Calculated properties

Calculations on scandium tantalate (P-4m2, No. 115) with DFT-LDA yield a calculated lowest direct bandgap of 2.947 eV.
With DFT-LDA, we obtain for YScAlN<sub>3</sub> (Imm2, No. 44) a calculated lowest direct bandgap of 0.917 eV.
Calculations on Hf<sub>3</sub>Si<sub>3</sub>N<sub>8</sub> (P-6, No. 174) with HSE06 hybrid DFT yield a calculated lowest direct bandgap of 3.559 eV.
With HSE06@PBE, we obtain for GeSiO<sub>4</sub> (Cmmm, No. 65) (+1.5% isotropic strain within the (001) plane) a calculated lowest direct bandgap of 4.845 eV.
Calculations on ZrO2 (I41/amd) (on the lattice of TiO2) with DFT (PBEsol) yield a calculated lowest direct bandgap of 3.918 eV. Experiment gives unstrained ZrO2 (monoclinic, P21/c) a smallest direct gap of 5.3 eV (electron energy loss spectroscopy).
Calculations on SnSiO<sub>4</sub> (F-43m, No. 216) with r2SCAN+D3(BJ)-ATM yield a calculated lowest direct bandgap of 3.782 eV.
Calculations on Hf<sub>3</sub>SnO<sub>8</sub> (Amm2, No. 38) with HSE06@PBE yield a calculated lowest direct bandgap of 4.444 eV.
Calculations on wurtzite AlAs (P63mc) with PBE0@PBE yield a calculated lowest direct bandgap of 3.139 eV. Measurements on AlAs (zincblende, F-43m) find a smallest direct gap of 3.03 eV (300 K, excitonic gap, photoluminescence).
With PBE+D3(BJ), we obtain for Sn<sub>2</sub>SSe<sub>3</sub> (P-3m1, No. 164) (+2% axial strain in the [1-100] direction) a calculated lowest direct bandgap of 0.785 eV.
With HSE06@PBE, we obtain for Na<sub>2</sub>MgSiO<sub>4</sub> (C222<sub>1</sub>, No. 20) a calculated lowest direct bandgap of 5.492 eV.
With HSE06 hybrid DFT, we obtain for Sc<sub>2</sub>GaN<sub>3</sub> (P-3m1, No. 164) (-2.25% isotropic strain within the (0001) plane) a calculated lowest direct bandgap of 3.017 eV.
Calculations on Cu<sub>2</sub>GaAlO<sub>4</sub> (P-3m1, No. 164) with GW (G0W0@PBE) yield a calculated lowest direct bandgap of 3.252 eV.
Calculations on ilmenite magnesium titanate ((0001)-plane biaxial strain: +2%, cell clamped out of plane) with WC yield a calculated lowest direct bandgap of 3.466 eV. When unstrained MgTiO3 (R-3) is measured, the band gap is 3.7 eV (298 K).
Calculations on In<sub>3</sub>Ga<sub>2</sub>P<sub>3</sub>As<sub>2</sub> (R3m, No. 160) (1 GPa) with DFT (PBEsol) (remark: doubtful: the gap is so narrow that the bands may be crossed or inverted) yield a calculated lowest direct bandgap of 0.125 eV.
Calculations on CuAu-ordered GaAlAs<sub>2</sub> (P-4m2, No. 115) (-1% isotropic strain within the (001) plane) with HSE06@PBE yield a calculated lowest direct bandgap of 1.637 eV.
With DFT (PBE), we obtain for Ba<sub>2</sub>SrPbHf<sub>4</sub>O<sub>12</sub> (I4/mmm, No. 139) (-0.8% axial strain in the [100] direction) a calculated lowest direct bandgap of 3.798 eV.
With DFT (PBEsol), we obtain for Ga<sub>4</sub>P<sub>3</sub>As (P-4m2, No. 115) (-2.4% isotropic strain within the (001) plane) a calculated lowest direct bandgap of 1.388 eV.
With HSE06@PBE, we obtain for Y<sub>2</sub>GeSiO<sub>7</sub> (Cm, No. 8) a calculated lowest direct bandgap of 6.168 eV.
Calculations on BaSnZr<sub>2</sub>O<sub>6</sub> (Pmm2, No. 25) (+0.5% isotropic strain within the (001) plane) with PBE0@PBE yield a calculated lowest direct bandgap of 4.843 eV.
Calculations on Ga<sub>4</sub>TeSe<sub>2</sub>S (P3m1, No. 156) with HSE06 hybrid DFT yield a calculated lowest direct bandgap of 1.357 eV.
Calculations on In3GaSe4 (P3m1) (+1% biaxial strain in the (0001) plane) with HSE06@PBE yield a calculated lowest direct bandgap of 0.774 eV.
Calculations on CaSnPbCl<sub>6</sub> (P312, No. 149) (-2.4% isotropic strain within the (0001) plane) with HSE06@PBE yield a calculated lowest direct bandgap of 3.900 eV.
With HSE06@PBE, we obtain for zircon-type YAsO4 (I41/amd) a calculated lowest direct bandgap of 5.618 eV.
With DFT (PBEsol), we obtain for Be<sub>3</sub>ZnS<sub>2</sub>Se<sub>2</sub> (R3m, No. 160) a calculated lowest direct bandgap of 2.641 eV.
With HSE06 hybrid DFT, we obtain for Pb2Hg2SeTe3 (Cm) a calculated lowest direct bandgap of 1.119 eV.
With HSE06@PBE, we obtain for MgZnHfSnO<sub>6</sub> (R3, No. 146) a calculated lowest direct bandgap of 5.098 eV.
Calculations on AgAl<sub>5</sub>Se<sub>8</sub> (F-43m, No. 216) (-1.5% isotropic strain within the (001) plane) with HSE06@PBE yield a calculated lowest direct bandgap of 1.378 eV.
Calculations on Pb<sub>3</sub>ZrTi<sub>2</sub>O<sub>9</sub> (Pmm2, No. 25) (+1% isotropic strain within the (001) plane) with HSEsol yield a calculated lowest direct bandgap of 3.531 eV.
With B3PW91, we obtain for CsRbI<sub>2</sub> (P-3m1, No. 164) a calculated lowest direct bandgap of 5.290 eV.
Calculations on SnSiGeO<sub>6</sub> (P1, No. 1) (+2.4% isotropic strain within the (010) plane) with HSE06@PBE yield a calculated lowest direct bandgap of 4.899 eV.
With HSE06@PBE, we obtain for wurtzite gallium phosphide (P6<sub>3</sub>mc, No. 186) (-0.8% axial strain in the [0001] direction) a calculated lowest direct bandgap of 2.083 eV. When GaP (P63mc) is measured, the band gap is 2.19 eV (nanostructure, film, 10 K, photoluminescence excitation).
With DFT (PBE), we obtain for In<sub>2</sub>GaAlO<sub>6</sub> (R3, No. 146) (+2.4% isotropic strain within the (0001) plane) a calculated lowest direct bandgap of 1.749 eV.